Calculated properties

BLYP+D3 run on GaAlN2 (P3m1, #156), -2% biaxial strain in the (0001) plane finished: theoretical widest gap near the Fermi level = 3.218 eV, theoretical gap between filled and empty levels = 3.218 eV
PW91 run on SnSi4C5 (P3m1, #156) finished: theoretical widest gap near the Fermi level = 1.003 eV, theoretical gap between filled and empty levels = 1.003 eV
DFT-HSE06 run on NaSbSeTe (R3m) finished: theoretical widest gap near the Fermi level = 1.347 eV, theoretical gap between filled and empty levels = 1.347 eV
HSE03 run on SrTiO3 (Pm, #6) finished: theoretical widest gap near the Fermi level = 3.189 eV, theoretical gap between filled and empty levels = 3.189 eV; vs experiment: SrTiO3 (cubic perovskite): band gap = 3.3 eV (stated as direct at zone centre)
DFT-HSE06 run on Sc2Ge2Te5 (P-3m1), neutral H interstitial, 36-atom cell finished: theoretical widest gap near the Fermi level = 0.890 eV, theoretical gap between filled and empty levels = 0.890 eV, net spin moment of the cell = 1 μB, largest spin moment on one atom = 0.305 μB
DFT-PBEsol run on rutile SnO2, neutral point defect Vac_Sn, 24 atoms/cell finished: theoretical widest gap near the Fermi level = 1.112 eV, theoretical gap between filled and empty levels = 0.000 eV; vs experiment: undoped SnO2 (P42/mnm): band gap = 3.6 eV (bulk)
HSE06@PBE run on MoSSe (P3m1) finished: theoretical widest gap near the Fermi level = 1.111 eV, theoretical gap between filled and empty levels = 1.111 eV; vs experiment: MoSSe (P3m1): optical gap = 1.68 eV (film, 1 layer, photoluminescence)
PBE0@PBE run on GaS (R-3m, #166), neutral point defect S_i, 28 atoms/cell finished: theoretical widest gap near the Fermi level = 3.068 eV, theoretical gap between filled and empty levels = 3.068 eV; vs experiment: GaS (3-layer polytype, R-3m): band gap = 2.55 eV (film, room-temperature photoluminescence)